monoclinic ordered Zr0.5Ti0.5O2 (P2/c, monoclinic), (001) face, 10.2 Å film by WC -> E_vac − E_CBM 3.59 eV
beta-Ga2O3 (C2/m), (100) surface, 11.9 Å film by PBE+D3 -> E_vac − E_CBM 4.79 eV [lab value: electron affinity 4 eV (single crystal, (100) face, photoemission spectroscopy)]
rocksalt lead selenide, (110) face, 17.4 Å film by DFT (PBEsol) -> E_vac − E_CBM 3.99 eV [lab value: PbSe (Fm-3m): electron affinity 4.2 eV]
trigonal CaAl2Ge2 (P-3m1, trigonal), (11-20) face, 4.2 Å film by revPBE+D3(BJ) -> E_vac − E_CBM 3.49 eV
trigonal BeCdHgSe3 (P3m1, trigonal), (11-20) face, 6.1 Å film by hybrid DFT (HSE06) -> E_vac − E_CBM 3.93 eV
cubic calcium fluoride, (111) face, 6.2 Å film by DFT (PBEsol) -> E_vac − E_CBM 1.36 eV
monoclinic ordered Mg0.5Zn0.5O (C2/m, monoclinic), (010) face, 4.5 Å film by HSEsol -> E_vac − E_CBM 3.65 eV
WMoSe2STe, 2D slab by DFT (PBE) (remark: doubtful) -> E_vac − E_CBM 4.15 eV
trigonal ordered In0.5Al0.5Sb (P3m1, trigonal), (11-20) face, 6.7 Å film by DFT (r2SCAN) -> E_vac − E_CBM 4.43 eV
SnO2, (100) film, about 12 Å thick by DFT (PBEsol) -> E_vac − E_CBM 6.60 eV
trigonal H2Cd2O2BrCl (P3m1, trigonal), (11-20) face, 5.5 Å film by DFT (r2SCAN) -> E_vac − E_CBM 3.95 eV
tetragonal LiCuO (I4/mmm, tetragonal), (110) face, 6.0 Å film by DFT (PBE) -> E_vac − E_CBM 2.30 eV